DFT results

Task: estimate the r²SCAN result for Ho3Pt4 (R-3) (remark: 4f moments left out).
Answer: magnetic moment 0.00 μB/atom

Task: estimate the r²SCAN result for Tb2SeS2 (Immm).
Answer: bulk modulus 56 GPa

Q: What does r²SCAN give for the (105) surface of Sc3PS2 (Immm)?
A: The work function is 2.89 eV.

Q: What does r²SCAN give for Zn4V2O9 (P2_1)?
A: The volume is 12.0 Å³/atom.
In the lab, it shows a volume of 12.17 Å³/atom (diffraction).

Task: estimate the r²SCAN+rVV10 result for the (10-1) surface of Sc2OI3 (C2/m).
Answer: surface energy 0.15 J/m2

Q: What does r²SCAN+rVV10 give for CuAlGeSe4 (I-4)?
A: The density is 4.95 g/cm³, the energy above competing phases is -13 meV/atom and the cohesive energy is 3.81 eV/atom.
In the lab, CuAlGeSe4 (tetragonal) shows a density of 4.76 g/cm³ (calculated from lattice parameters, X-ray).

Task: estimate the r²SCAN result for Fe2Ni5Ga (Fmmm).
Answer: formation energy -0.17 eV/atom

Task: estimate the r²SCAN with the gap of HSE06, with independent particles result for CuAlGeTe4 (I-4).
Answer: highest principal refractive index at 1550 nm 3.31